Calculated properties

alpha-sodium tetrathiophosphate / vdW-DF2 / atomic volume: 22.5 Å³/atom [measured: volume 21.44 Å³/atom (300 K, diffraction)]
ErAu in Pm-3m / DFT (r2SCAN) / atomic volume: 22.1 Å³/atom [measured: volume 21.94 Å³/atom (diffraction)]
sellaite (magnesium difluoride) / DFT-LDA / atomic volume: 10.4 Å³/atom [measured: volume 10.88 Å³/atom (diffraction)]
In₃Tm in Pm-3m / r2SCAN+rVV10 / atomic volume: 23.5 Å³/atom [measured: volume 23.53 Å³/atom (diffraction)]
Hf2Au in I4/mmm / rev-vdW-DF2 / atomic volume: 20.1 Å³/atom [measured: volume 20.19 Å³/atom (diffraction)]
Mn₂Ta Laves phase / AM05 / atomic volume: 12.6 Å³/atom [measured: volume 13.26 Å³/atom (diffraction)]
L21 AlCu₂Mn / hybrid DFT (HSE06) / atomic volume: 13.6 Å³/atom [measured: volume 13.17 Å³/atom (diffraction)]
ZrSnS3 in Pnma / HSEsol / atomic volume: 23.6 Å³/atom [measured: volume 23.63 Å³/atom (295 K, diffraction)]
kamiokite (Fe₂Mo₃O₈) / LAK / atomic volume: 11.3 Å³/atom [measured: volume 11.16 Å³/atom (diffraction)]
rock-salt uranium(II) oxide / RPBE / atomic volume: 14.7 Å³/atom [measured: volume 14.89 Å³/atom (diffraction)]
matlockite-type bismuth(III) oxyiodide / SCAN / atomic volume: 25.5 Å³/atom [measured: volume 24.34 Å³/atom (295 K, diffraction)]
barite (barium sulphate) / DFT (PBEsol) / atomic volume: 14.2 Å³/atom [measured: volume 14.45 Å³/atom (diffraction)]